First-principles data

tetragonal Ni<sub>2</sub>CuAl (P4/mmm) / MS-B86bl / ΔH<sub>f</sub> -0.42 eV atom⁻¹ [experiment: Ni2CuAl (alloy, Pm-3m): formation enthalpy -155.6 kJ/mol (high-temperature direct reaction calorimetry)]
tetragonal Cd<sub>2</sub>SeTe (P4/nmm) / HSE06 (remark: doubtful: it includes the strain energy of another functional's geometry) / ΔH<sub>f</sub> -0.48 eV atom⁻¹